DFT results

Q: What does PBE give for ruthenium aluminide in P-6m2 (remark: without LO-TO splitting)?
A: The highest-frequency Γ mode without LO–TO splitting is 377 cm^-1.

Q: What does LDA give for AuAgSn2 in P-3m1?
A: The E_form is -0.13 eV per atom.

Q: What does PBEsol give for CuGa2SiN4 in P-6m2 ((0001) biaxial strain, ε = +0.75%)?
A: The DOS within ~0.2 eV of EF is 0.184 states/eV per atom, the strain-induced change in total energy is 1.764 meV atom⁻¹ and the ⟨σ∥⟩ (tension positive) is 3.660 GPa.

Experimentally, Zn3Sb2 (orthorhombic) at ambient pressure has a density of 6.33 g/cm³.
Task: estimate the r2SCAN result for Zn3Sb2 in Pn-3m (at 3 GPa).
Answer: cell length a 6.176 angstrom, mass density 6.199 g/cm³, mean NN distance 2.674 angstrom, min. Sb–1NN distance 2.674 angstrom, distance from antimony to the furthest atom in its first coordination sphere 2.674 angstrom and relative volume variation -4.909 %

Q: What does rev-vdW-DF2 give for Pd2GeSi in P21?
A: The DOS within ~0.2 eV of EF is 0.304 states/eV per atom.

Task: estimate the PBE result for TaNbC2 in P-6m2 (at 20 GPa) (remark: without LO-TO splitting).
Answer: highest-frequency Γ mode without LO–TO splitting 738 cm^-1

Q: What does LDA give for a sheet of SnBi2Te4 (remark: without LO-TO splitting)?
A: The highest-frequency Γ mode without LO–TO splitting is 150 cm^-1.

Q: What does LDA give for TaNb2N3 in P-6m2 (+2% uniaxial strain along [11-20])?
A: The DOS within ~0.2 eV of EF is 0.092 states/eV per atom.

Q: What does PBE give for tetragonal zirconium oxysulfide in P4/nmm ((001) biaxial strain, ε = +1%)?
A: The lowest ω_opt(Γ) (< 0 if imaginary) is 158.0 cm^-1.

Q: What does PBE give for potassium hexafluoroplumbate in Fm-3m?
A: The calculated minimum direct band gap is 3.566 eV.

Q: What does PBEsol give for aluminum tantalate in P2/c?
A: The mean NN distance is 1.901 angstrom, the cell length a is 4.529 angstrom, the lattice parameter b is 5.457 angstrom, the lattice constant c is 4.888 angstrom, the lattice angle β of the conventional cell is 91.40 deg and the average Al-site bond length (8 nearest neighbors) is 2.179 angstrom.

Q: What does PBEsol give for TeSe in I4/mmm?
A: The volume is 26.2 Å³/atom.

Q: What does LDA give for MnPtS4 in P2/m (at the lattice parameters of TiPtS4)?
A: The magnetic moment per atom is 0.48 μ_B/atom.

Task: estimate the AM05 result for cesium lithium chromate in F-43m.
Answer: νH 0.401, vL (polycrystal) 3.775 km s⁻¹, aggregate shear-wave velocity VS 1.534 km s⁻¹ and θD from the mean sound velocity 193.1 K

As measured, InSb (F-43m) has a volume of 33.85 Å³/atom (diffraction).
Task: estimate the LDA result for indium antimonide in P63/mmc.
Answer: volume 27.3 Å³/atom

Q: What does MS2 give for Ti2TaVSi4 in Pmmm (-1.5% uniaxial strain parallel to [010])?
A: The DOS within ~0.2 eV of EF is 0.515 states/eV per atom.

Task: estimate the PBE result for MnFeCo2 in P2/m (+1% uniaxial strain parallel to [100]).
Answer: volume 11.6 Å³/atom

Q: What does PBE give for Ga3P2Sb in P3m1 (remark: doubtful: the k-mesh, or the interpolation on it, may be too coarse)?
A: The Hill-averaged shear modulus GH is 22.73 GPa, the polycrystalline Young's modulus (Hill) is 60.68 GPa, the single-crystal elastic constant C11 is 91.55 GPa, the single-crystal elastic constant C12 is 61.11 GPa, the single-crystal elastic constant C13 is 28.09 GPa and the single-crystal elastic constant C33 is 133.3 GPa.

Task: estimate the HSE06@PBE result for SrPbGeO4 in P212121 (+2.25% biaxial strain in the (010) plane).
Answer: calculated VBM–CBM gap 4.83 eV

Task: estimate the GLLB-SC result for Mg5HgSTe5 in Cm.
Answer: calculated VBM–CBM gap 2.61 eV

Q: What does LDA give for Pb2SnTiO6 in R3m (+0.8% uniaxial strain parallel to [0001])?
A: The electron effective mass is 0.96 m0.

Task: estimate the LDA result for YAl2N3 in P-3m1.
Answer: calculated VBM–CBM gap 0.55 eV

Task: estimate the r2SCAN result for InGa5P3As3 in Cm.
Answer: electron effective mass 0.11 m0

Task: estimate the rev-vdW-DF2 result for SnBi4Te7 in P-3m1 (-0.75% biaxial strain in the (0001) plane).
Answer: volume 34.1 Å³/atom